DFT results

Measurements on bulk Li2O (Fm-3m) find a band gap of 8.0 eV. At the HISS level, the lithia(001) surface (P4₂/mnm) (18.4 Å film) shows a computed bandgap of 5.16 eV.
At the r2SCAN+D3(BJ) level, a neutral Te-on-Ti antisite defect (TeTi) in a sheet of GeTiTe₃ (30-atom cell) shows a density of electronic states g(E) within roughly 0.4 eV on either side of the Fermi level of 0.299 states/eV per atom, a spin polarization near E_F of 83.93 %, a cell spin magnetic moment of 6 μB and a highest spin moment of any atom of 1.152 μB.